r2SCAN meta-GGA predicts that YPt<sub>3</sub>As (I4mm) has a volume per atom of 18.3 Å³/atom.
r2SCAN meta-GGA gives Fe<sub>6</sub>CrMo<sub>2</sub>Mn<sub>3</sub> (Immm) (remark: doubtful) a volume per atom of 12.5 Å³/atom.
PET-OMAD-S (machine-learned potential) predicts that BaSr2Zn (P4mm) has a volume per atom of 41.3 Å³/atom.
MACE-MPA-0 (machine-learned potential) predicts that NbCo (Pnma) has a volume per atom of 14.5 Å³/atom.
MACE-MPA-0 (machine-learned potential) predicts that LaAg<sub>2</sub>AlIn (P4/mmm) (remark: doubtful: it relaxed to a cell whose proportions differ from the given one's by over 8%) has a volume per atom of 23.6 Å³/atom.
HSE06+D3 predicts that ZrTeS4 (P2/m) has a volume per atom of 24.1 Å³/atom.
GGA-PBEsol gives Mg<sub>2</sub>Hf<sub>2</sub>Zn<sub>3</sub>Cd (Fmmm) a volume per atom of 17.9 Å³/atom.
r2SCAN meta-GGA predicts that ordered W<sub>0.25</sub>Mo<sub>0.75</sub>Ru (P-6m2) has a volume per atom of 14.6 Å³/atom.
r2SCAN meta-GGA gives TiNiO<sub>3</sub> (R3c) (remark: not the ground state) a volume per atom of 10.0 Å³/atom. In experiments on TiNiO3 (R-3), the volume is 10.08 Å³/atom (diffraction).
r2SCAN meta-GGA gives ZrTiGe2O8 (I-4) a volume per atom of 10.0 Å³/atom.
GGA-PBEsol gives AuIn<sub>3</sub> (Pmmn) a volume per atom of 23.0 Å³/atom.
GGA-PBEsol predicts that KGaH<sub>2</sub> (Cmcm) has a volume per atom of 17.6 Å³/atom.
GFN1-xTB (tight binding) predicts that Ga<sub>6</sub>NP<sub>4</sub>As (R3) has a volume per atom of 21.0 Å³/atom.
GGA-PBEsol predicts that CsMgP (P4/nmm) has a volume per atom of 28.2 Å³/atom.
vdW-DF2 predicts that Ti2RhSi2 (C2/m) has a volume per atom of 15.8 Å³/atom.
GGA-PBEsol gives MgAu<sub>2</sub>Ga (P6<sub>3</sub>/mmc) a volume per atom of 17.9 Å³/atom. Measurements on it find a volume of 17.91 Å³/atom (297 K, diffraction).
PET-OMAD-S+D3(BJ) (machine-learned potential) predicts that W3Mo2S10 (Cm) has a volume per atom of 16.3 Å³/atom.
HSE06 hybrid DFT predicts that Li2MgZrSe4 (P2/m) has a volume per atom of 20.4 Å³/atom.
HSE06 hybrid DFT predicts that BaInSnH (P3m1) has a volume per atom of 26.7 Å³/atom.
PET-MAD-S 1.6 (machine-learned potential) gives Hf<sub>2</sub>Sb (Fmmm) a volume per atom of 21.9 Å³/atom.
GGA-PBEsol gives CdZn<sub>2</sub>S<sub>3</sub> (Cm) a volume per atom of 21.0 Å³/atom.
GGA-PBEsol gives Li<sub>2</sub>PdZnO<sub>4</sub> (P2/m) a volume per atom of 9.3 Å³/atom.
PET-OMat-S (machine-learned potential) predicts that TaVGe (Imma) has a volume per atom of 15.3 Å³/atom.
SevenNet-l3i5 (machine-learned potential) gives BaNi<sub>3</sub> (R-3m) a volume per atom of 19.1 Å³/atom.
MACE-MPA-0 (machine-learned potential) predicts that Ta5Ru3 (P4/mmm) has a volume per atom of 16.4 Å³/atom.
r2SCAN meta-GGA predicts that MoWIn2O8 (P-1) has a volume per atom of 12.2 Å³/atom.
HSE06 hybrid DFT gives HgTl<sub>4</sub>S<sub>2</sub> (P-1) a volume per atom of 37.1 Å³/atom.
r2SCAN meta-GGA gives Y<sub>2</sub>PdGe (P2<sub>1</sub>/m) a volume per atom of 23.0 Å³/atom.
GGA-PBEsol predicts that Hf<sub>4</sub>Ti<sub>2</sub>PdSb (Pm) has a volume per atom of 18.8 Å³/atom.
r2SCAN meta-GGA gives Ta<sub>3</sub>NbNi<sub>4</sub>Si<sub>4</sub> (Pm) a volume per atom of 13.3 Å³/atom.
SCAN+rVV10 gives Pd<sub>6</sub>AgAl<sub>2</sub> (Fmmm) a volume per atom of 14.5 Å³/atom.
PET-OMAD-S (machine-learned potential) predicts that Hf<sub>3</sub>WC<sub>4</sub> (C2/m) has a volume per atom of 11.6 Å³/atom.